First-principles data

Formula  Symmetry  experiment  Method  Volume [Å³/atom]
Y6PdSi2  P-62m  -  r2SCAN meta-GGA  25.6
Tl2CuCdF6  I4/mmm  -  r2SCAN+U  15.5
AlCLuO  No. 186  -  r2SCAN meta-GGA  12.7
GaNpO6Sr  No. 163  -  r2SCAN meta-GGA  14.6
CsFePuSe3  No. 63  -  r2SCAN+rVV10  30.2
CrNa3Np3S8  No. 166  -  r2SCAN meta-GGA  23.9
Cu2GePdS4  No. 121  -  r2SCAN meta-GGA  18.6
HfNb2Ir  F-43m  -  r2SCAN meta-GGA  17.3
CsTlHg2F8  P2/m  -  r2SCAN meta-GGA  18.3
LaYIn6  P4/mmm  -  r2SCAN meta-GGA  25.8
AlBiTe3  No. 11  -  r2SCAN+rVV10  36.6
Cd(NH2)I  Pmma  -  r2SCAN+rVV10  18.4
LaSb4ScY2  No. 10  -  r2SCAN+rVV10  29.8
PSc2Te2  No. 166  -  r2SCAN+rVV10  25.3
O24Pd5Sr15  No. 5  -  r2SCAN meta-GGA  14.6
Pd2Se2Te  No. 11  -  r2SCAN meta-GGA  22.6
Ba3HoO9Ru2  No. 194  volume = 14.50 Å³/atom (diffraction)  r2SCAN meta-GGA  14.5
PSb2SeY4  No. 10  -  r2SCAN+rVV10  26.2
N3Pr2Sm  No. 164  -  r2SCAN meta-GGA  17.2
MoNb4Zr  No. 12  -  r2SCAN meta-GGA  18.3
Rb2AgMg2F7  I4/mmm  -  r2SCAN meta-GGA  14.3
S6Sb2ScTl3  No. 12  -  r2SCAN+rVV10  24.6
FeV5Te12  P21/m  -  r2SCAN+rVV10  26.0
BiCl6Cs2K  No. 14  -  r2SCAN+rVV10  34.6